Computed values

crystal & symmetry & system & experiment & functional & remark & result \\
\hline
strontium monoaluminate (SrAl$_{2}$O$_{4}$) & C2 & +1.5% biaxial strain parallel to (010), zero out-of-plane strain & unstrained SrAl2O4 (P21): optical gap = 6.5 eV (onset of fundamental absorption in VUV spectra) & DD-r2SCANH & - & computed band gap 7.78 eV \\
ZnWO4 & P2/c & +2% uniaxial strain along [010], other dimensions held & - & LDA & - & computed smallest direct gap 2.695 eV \\
YInO$_{2}$S & P4mm & - & - & SevenNet-l3i5+D3(BJ) (machine-learned potential) & - & bulk modulus 83 GPa \\
BiSeO & I4/mmm & - & - & HSE06 & - & computed smallest direct gap 1.306 eV \\
A15 V3Pd & Pm-3n & - & - & vdW-DF-C09 & without LO-TO splitting & highest zone-center phonon frequency 267 cm-1 \\
Rb$_{2}$NaRhI$_{4}$Br$_{2}$ & C2/m & 1 GPa & - & r²SCAN & - & static dielectric constant 8.7 \\
delafossite silver aluminium oxide & R$\bar{3}$m & +0.75% equibiaxial strain in (10$\bar{1}$0) & - & HSE06 & - & computed smallest direct gap 4.187 eV \\
MgTiRhIn & F$\bar{4}$3m & - & - & PET-OMAD-S+D3(BJ) (machine-learned potential) & - & lowest optical phonon at the zone centre (negative if imaginary) 167.7 cm⁻¹ \\
Ti$_{3}$Ga$_{2}$ & R$\bar{3}$m & - & - & PBEsol+DMFT & - & largest lasting moment of a d shell in the paramagnet 0.322 μB; largest instantaneous moment of a d shell 1.667 μB; mass enhancement of the quasiparticles 1.307 \\
barium monosulfide (BaS) & P6$_{3}$/mmc & - & - & PET-OMAD-S (machine-learned potential) & - & elastic constant C44 24.74 GPa; Poisson's ratio (Hill average) 0.284; longitudinal speed of sound in a polycrystal 3.942 km/s; transverse speed of sound in a polycrystal 2.163 km/s; elastic Debye temperature 227.8 K \\
Y$_{2}$SnGe & Pm & - & - & SG4 & - & volume 24.3 Å³/atom \\
Ca$_{3}$Sn$_{2}$PbS$_{6}$ & C2/m & - & - & r²SCAN & without LO-TO splitting & highest zone-center phonon frequency 234 cm-1 \\
cesium cadmium trichloride (CsCdCl$_{3}$) & P6$_{3}$/mmc & - & CsCdCl3 (6-layer polytype, P63/mmc): formation enthalpy = -873 kJ/mol (powder, 298.1 K, solution calorimetry) & rev-vdW-DF2 & doubtful: it includes the strain energy of another functional's geometry & formation energy -1.65 eV/atom \\
Ba$_{2}$SrMgS$_{4}$ & Cmmm & - & - & PET-OMat-S (machine-learned potential) & - & volume 29.2 Å³/atom \\
BaCaTe2 & R-3m & - & - & TASK & - & computed band gap 2.76 eV \\
MgH$_{2}$CdO$_{2}$Cl$_{2}$ & P3m1 & - & - & GGA-PBEsol & without LO-TO splitting & highest zone-center phonon frequency 3579 cm-1 \\